{"compound": "AgSbHF5", "space_group": "I4mm", "method": "PBEsol", "directional harmonic mean hole mass ⟨1/mh*⟩⁻¹ [mₑ]": 1.319}
{"compound": "Sc4PtNi2Au", "space_group": "R-3m, No. 166", "method": "HSE06", "calculated bandgap [eV]": 0.0}
{"compound": "V8W", "space_group": "I4/mmm", "system": "(101) surface, 8.5 Å film", "method": "HSEsol", "remark": "doubtful: it includes the strain energy of another functional's geometry", "γ_surf [J/m²]": 3.0}
{"compound": "anatase TiO2", "space_group": "I41/amd, No. 141", "method": "HSE06", "calculated widest band gap in the vicinity of the Fermi level [eV]": 3.716, "calculated energy gap between occupied and unoccupied states [eV]": 3.716, "lab value": "band gap = 3.2 eV (anatase)"}
{"compound": "V5Ga3", "space_group": "I-4m2, No. 119", "method": "PBEsol", "ΔHf [eV/atom]": -0.2}
{"compound": "In4NP3", "space_group": "P3m1, No. 156", "method": "r2SCAN+D3(BJ)", "atomic volume [Å³/atom]": 23}
{"compound": "CrPd9Ag2", "space_group": "P4/mmm, No. 123", "system": "Ti incorporated on the Cr sublattice (Ti(Cr)), on 1 of 4 sublattice sites", "method": "r2SCAN", "remark": "not the ground state; doubtful: it includes the strain energy of another functional's geometry", "substitution energy E_sub [eV]": -0.4}
{"compound": "HfTi2Zn3", "space_group": "P4/mmm", "system": "(101) surface, 12.0 Å film", "method": "r2SCAN", "work function φ [eV]": 3.9}
{"compound": "Cs3RbK2Sb2", "space_group": "P3m1, No. 156", "method": "PBEsol", "remark": "without LO-TO splitting", "top zone-centre optical mode [cm⁻¹]": 117}
{"compound": "LaOsGe3", "space_group": "I4mm", "system": "(100) surface, 13.2 Å film", "method": "rMS-RPBEl", "density of electronic states g(E) within roughly 0.2 eV on either side of the Fermi level [states/eV per atom]": 0.437}
{"compound": "monoclinic Sr2SiO4", "system": "Re incorporated on the Sr sublattice (Re(Sr)) (17-fold site), on 1 of 16 sublattice sites", "method": "r2SCAN+D3(BJ)-ATM", "net spin magnetisation per cell [Bohr magnetons]": 3, "largest single-site spin moment (m_max) [Bohr magnetons]": 1.768}
{"compound": "ordered CdS0.75Se0.25", "space_group": "R3m, No. 160", "system": "In incorporated on the Cd sublattice (In(Cd)) (site 1 of 8), on 1 of 24 sublattice sites", "method": "HSE06", "remark": "doubtful: the cell, or its vacuum, may be too small for this result", "calculated widest band gap in the vicinity of the Fermi level [eV]": 0.850}
{"compound": "In7GaPAs7", "space_group": "P1, No. 1", "method": "r2SCAN0", "calculated widest band gap in the vicinity of the Fermi level [eV]": 1.403, "calculated energy gap between occupied and unoccupied states [eV]": 1.403}
{"compound": "Bi2Te3SeCl8", "space_group": "P1, No. 1", "method": "PET-OMat-S (machine-learned potential)", "remark": "doubtful: it includes the strain energy of another functional's geometry", "ΔHf [eV/atom]": -0.8}
{"compound": "AgIn3 (11-20)", "space_group": "P-6m2, No. 187", "system": "8.1 Å slab", "method": "HSE06", "calculated bandgap [eV]": 0.0}
{"compound": "K2AuBr4", "space_group": "P4/mmm, No. 123", "system": "neutral missing Br atom (v(Br)), supercell size: 28 atoms", "method": "r2SCAN+D3(BJ)", "density of electronic states g(E) within roughly 0.4 eV on either side of the Fermi level [states/eV per atom]": 0.260}